Simulation summary

formula, symmetry, case, theory, remark, magnetic moment per atom [μB per atom], experimental value
MnRuAuAl, F-43m, -, WC, -, 1.0, -
NaRuO3, P2_1/m, -, hybrid DFT (HSE06), -, 0.2, -
MnNbPt2, P4/mmm, -, DFT (r2SCAN), -, 0.5, -
MnPd5P, P4/mmm, -, PBEsol+SOC, -, 0.6, "saturation moment per atom = 0.5714 μB (anti-CeCoIn5-type tetragonal, powder, 2 K, isothermal magnetization)"
FeIr2Mg3, P4/mmm, -, DFT (LDA), not the ground state, 0.5, -
MoGeO2, C2/m, lattice parameters set to MoSnO2 values, hybrid DFT (HSE06), -, 0.0, -
Ba3CaFe2O9, P-3m1, -, DFT (PBEsol), not the ground state, 0.4, -
Mn5Si, R32, -, DFT (r2SCAN), -, 2.9, -
Ce2O2Te, P-3m1, -, PBEsol+SOC, -, 0.4, -
TiNbMo2O6, R3, -, DFT (LDA), -, 0.1, -
CrSbF6, R-3, [1-100]–[0001] shear strain: +4.5%, PBEsol+SOC, -, 0.4, -
Fe2Co3Pt, P4mm, -, hybrid DFT (HSE06), doubtful: the cell isn't fully relaxed, 2.1, -
TaIrCoNi, I-4m2, lattice parameters set to TaIrPtNi values, optB86b-vdW, -, 0.3, -
Y2CrN, R-3m, "(0001) biaxial strain, ε∥ = +3%, ε⊥ = 0", hybrid DFT (HSE06), -, 0.8, -
Co3N, P6_322, -, DFT (LDA), -, 0.7, -
YMn2SnSi, Cmcm, -, r²SCAN+SOC, -, 1.5, -
NaLaVO4, P4/nmm, -, hybrid DFT (HSE06), not the ground state, 0.1, -
Ta2VMnCo2, C2/m, -, rVV10, -, 0.2, -
Mn3Pt, Pm-3m, +1% (110) biaxial strain, MVS, -, 2.8, -
1T-VSe2, P-3m1, -, DFT (LDA), -, 0.0, -
TiMnTe4, P-3m1, at 1 GPa, MS-B86bl, -, 0.5, -
EuCuSF, P4/nmm, -, HSE12s, -, 1.8, -
Ca2Co3Au, R-3m, -, vdW-DF-C09, -, 0.6, -
PrAuSn, P6_3mc, lattice parameters set to PrAuGe values, optPBE-vdW, -, 0.7, -
TiNi2Si2, P4/mbm, -, DFT (LDA), -, 0.0, -
MnCuAl2, P4/mmm, -, DFT (PBEsol), -, 0.5, -
L10 FePt, P4/mmm, uniaxial strain ∥ [100]: +2%, r²SCAN-L, -, 1.7, unstrained FePt (P4/mmm): net moment = 1.7 μB/atom
PtNi, R-3m, -0.5% (11-20) biaxial strain, LDA+SOC, -, 0.4, "unstrained PtNi (disordered, Fm-3m): saturation moment per atom = 0.25 μB (disordered, vibrating sample magnetometer)"
FeGe2, I4/mcm, "-2.4% uniaxial strain along [001], other dimensions held", TM, -, 0.4, -
Fe2GeS4, I-42m, -, vdW-DF-cx, -, 0.0, -
full-Heusler FeCo2Ga, -, +2.4% (001) biaxial strain, DFT (r2SCAN), -, 1.3, unstrained FeCo2Ga (Fm-3m): saturation moment per atom = 1.26 μB
YCo3NiSn, P2/m, -, DFT (PBEsol), -, 0.4, -